Ba2 Na1 Sr1 (No. 99), on the lattice of Ba2SrCa by DFT-PBEsol => ab-plane electron-phonon resistivity at 300 K 55.48 micro-ohm cm, c-axis electron-phonon resistivity at 300 K 91.36 micro-ohm cm, λ 0.390, electron mean free path λ (300 K) 5.199 nm
Hf1 Zr2 (No. 187) by DFT-PBEsol => ab-plane electron-phonon resistivity at 300 K 42.03 micro-ohm cm, electron mean free path λ (300 K) 3.146 nm
Hf1 In1 Zn1 (No. 194) by DFT-r2SCAN => ab-plane electron-phonon resistivity at 300 K 47.79 micro-ohm cm, c-axis electron-phonon resistivity at 300 K 14.36 micro-ohm cm, λ 0.310, electron mean free path λ (300 K) 8.456 nm
Al3 Co1 Ni1 Ru1 (No. 99), -2% biaxial strain in the (001) plane by DFT-PBEsol => ab-plane electron-phonon resistivity at 300 K 8.827 micro-ohm cm, c-axis electron-phonon resistivity at 300 K 10.22 micro-ohm cm, λ 0.137, electron mean free path λ (300 K) 22.10 nm
Cu1 Pt2 Zn1 (No. 119) by DFT-r2SCAN => ab-plane electron-phonon resistivity at 300 K 14.33 micro-ohm cm, c-axis electron-phonon resistivity at 300 K 12.66 micro-ohm cm, λ 0.324, electron mean free path λ (300 K) 8.065 nm
Ag1 Pt1 Zn2 (No. 123) by DFT-r2SCAN => ab-plane electron-phonon resistivity at 300 K 6.105 micro-ohm cm, c-axis electron-phonon resistivity at 300 K 4.070 micro-ohm cm, λ 0.229, electron mean free path λ (300 K) 24.39 nm
LaTiNi2Ge2 (P-3m1) by DFT-r2SCAN => ab-plane electron-phonon resistivity at 300 K 45.73 micro-ohm cm, c-axis electron-phonon resistivity at 300 K 50.41 micro-ohm cm, λ 0.441, electron mean free path λ (300 K) 3.922 nm
Ti3V3Al2C4 (P-3m1), on the lattice of Ti3Ta3Al2C4 by DFT-r2SCAN => ab-plane electron-phonon resistivity at 300 K 26.36 micro-ohm cm, c-axis electron-phonon resistivity at 300 K 272.6 micro-ohm cm, λ 0.242, electron mean free path λ (300 K) 7.526 nm
BaPt2Al2 (I4/mmm), on the lattice of BaPt2Zn2 by DFT-r2SCAN => ab-plane electron-phonon resistivity at 300 K 16.66 micro-ohm cm, c-axis electron-phonon resistivity at 300 K 37.43 micro-ohm cm, λ 0.495, electron mean free path λ (300 K) 6.329 nm
As2 Ba1 Co1 Ru1 (No. 119) by DFT-r2SCAN => ab-plane electron-phonon resistivity at 300 K 30.09 micro-ohm cm, c-axis electron-phonon resistivity at 300 K 74.99 micro-ohm cm, λ 0.343, electron mean free path λ (300 K) 6.436 nm
C1 N1 Nb1 Ta1 (No. 157) by DFT-r2SCAN => ab-plane electron-phonon resistivity at 300 K 56.05 micro-ohm cm, c-axis electron-phonon resistivity at 300 K 71.22 micro-ohm cm, λ 0.723, electron mean free path λ (300 K) 3.852 nm
In4 Ni2 Y1 (No. 139) by DFT-PBEsol (remark: doubtful) => ab-plane electron-phonon resistivity at 300 K 53.44 micro-ohm cm
Ni1 Ru2 (No. 164), +2.4% biaxial strain in the (0001) plane by DFT-r2SCAN => ab-plane electron-phonon resistivity at 300 K 20.68 micro-ohm cm, c-axis electron-phonon resistivity at 300 K 31.74 micro-ohm cm, λ 1.008, electron mean free path λ (300 K) 2.357 nm
WMoGeSi3 (P4/mmm) by DFT-r2SCAN => ab-plane electron-phonon resistivity at 300 K 17.15 micro-ohm cm, c-axis electron-phonon resistivity at 300 K 11.90 micro-ohm cm, λ 0.088, electron mean free path λ (300 K) 39.28 nm
Al1 Hf2 Zr1 (No. 123) by DFT-r2SCAN => ab-plane electron-phonon resistivity at 300 K 40.31 micro-ohm cm, c-axis electron-phonon resistivity at 300 K 34.57 micro-ohm cm, λ 0.455, electron mean free path λ (300 K) 4.001 nm
Au3 Nb2 Ta1 (No. 123), on the lattice of TaNb2Rh3 by DFT-PBEsol => ab-plane electron-phonon resistivity at 300 K 7.915 micro-ohm cm, c-axis electron-phonon resistivity at 300 K 14.08 micro-ohm cm, λ 0.368, electron mean free path λ (300 K) 9.437 nm
Li2In (I4/mmm) by DFT-r2SCAN => ab-plane electron-phonon resistivity at 300 K 10.03 micro-ohm cm, c-axis electron-phonon resistivity at 300 K 44.90 micro-ohm cm, λ 0.504, electron mean free path λ (300 K) 9.259 nm
Rh1 V5 Zn2 (No. 115) by DFT-r2SCAN (remark: doubtful) => ab-plane electron-phonon resistivity at 300 K 106.8 micro-ohm cm, c-axis electron-phonon resistivity at 300 K 173.4 micro-ohm cm, λ 0.966, electron mean free path λ (300 K) 1.073 nm
Ru4 Sc3 W1 (No. 123) by DFT-PBEsol => ab-plane electron-phonon resistivity at 300 K 7.215 micro-ohm cm, c-axis electron-phonon resistivity at 300 K 37.31 micro-ohm cm, λ 0.369, electron mean free path λ (300 K) 19.21 nm
Cu1 Pd1 (No. 156) by DFT-r2SCAN => ab-plane electron-phonon resistivity at 300 K 3.717 micro-ohm cm, c-axis electron-phonon resistivity at 300 K 4.455 micro-ohm cm, λ 0.147, electron mean free path λ (300 K) 24.46 nm [measured: Cu1 Pd1 (Pm-3m): resistivity 5.48 μΩ cm (polycrystal, 295 K, resistometry)]
Ir3 Nb1 (No. 194) by DFT-PBEsol => ab-plane electron-phonon resistivity at 300 K 9.469 micro-ohm cm, c-axis electron-phonon resistivity at 300 K 6.729 micro-ohm cm, λ 0.215, electron mean free path λ (300 K) 17.90 nm
Ag2 Au1 Zn1 (No. 123), on the lattice of AuCu2Zn by DFT-r2SCAN => ab-plane electron-phonon resistivity at 300 K 2.978 micro-ohm cm, c-axis electron-phonon resistivity at 300 K 3.728 micro-ohm cm, λ 0.207, electron mean free path λ (300 K) 27.80 nm
HfPdZn4 (P6/mmm) by DFT-r2SCAN => ab-plane electron-phonon resistivity at 300 K 20.52 micro-ohm cm, c-axis electron-phonon resistivity at 300 K 14.42 micro-ohm cm, λ 0.319, electron mean free path λ (300 K) 9.794 nm
P2 Pt1 Y1 (No. 119) by DFT-r2SCAN => ab-plane electron-phonon resistivity at 300 K 32.01 micro-ohm cm, c-axis electron-phonon resistivity at 300 K 26.19 micro-ohm cm, λ 0.624, electron mean free path λ (300 K) 6.138 nm
As1 In2 N1 (No. 156) by DFT-r2SCAN (remark: doubtful) => ab-plane electron-phonon resistivity at 300 K 52.86 micro-ohm cm, c-axis electron-phonon resistivity at 300 K 87.56 micro-ohm cm, λ 0.264, electron mean free path λ (300 K) 11.02 nm
Al1 Ru4 Ti3 (No. 166) by DFT-r2SCAN => ab-plane electron-phonon resistivity at 300 K 15.91 micro-ohm cm, c-axis electron-phonon resistivity at 300 K 14.57 micro-ohm cm, λ 0.247, electron mean free path λ (300 K) 12.61 nm
Zr2MoAu (P4/mmm) by DFT-r2SCAN => ab-plane electron-phonon resistivity at 300 K 31.65 micro-ohm cm, c-axis electron-phonon resistivity at 300 K 22.61 micro-ohm cm, λ 0.601, electron mean free path λ (300 K) 4.678 nm
Ni2 P2 Ta1 (No. 164) by DFT-r2SCAN => ab-plane electron-phonon resistivity at 300 K 25.28 micro-ohm cm, c-axis electron-phonon resistivity at 300 K 18.70 micro-ohm cm, λ 0.476, electron mean free path λ (300 K) 4.764 nm
C2 Hf3 N1 (No. 164) by DFT-r2SCAN => ab-plane electron-phonon resistivity at 300 K 8.772 micro-ohm cm, c-axis electron-phonon resistivity at 300 K 15.35 micro-ohm cm, λ 0.286, electron mean free path λ (300 K) 16.34 nm
PtAg3 (P63/mmc) by DFT-r2SCAN => ab-plane electron-phonon resistivity at 300 K 3.178 micro-ohm cm, c-axis electron-phonon resistivity at 300 K 2.354 micro-ohm cm, λ 0.110, electron mean free path λ (300 K) 42.25 nm
Rh3 Ti1 Y2 (No. 123), on the lattice of Sc2TiRh3 by DFT-PBEsol => ab-plane electron-phonon resistivity at 300 K 29.67 micro-ohm cm, c-axis electron-phonon resistivity at 300 K 24.55 micro-ohm cm, λ 0.542, electron mean free path λ (300 K) 4.468 nm
Hf1 Pd1 Pt1 Zn1 (No. 119) by DFT-PBEsol (remark: doubtful) => ab-plane electron-phonon resistivity at 300 K 31.62 micro-ohm cm, c-axis electron-phonon resistivity at 300 K 159.5 micro-ohm cm, λ 0.167, electron mean free path λ (300 K) 14.95 nm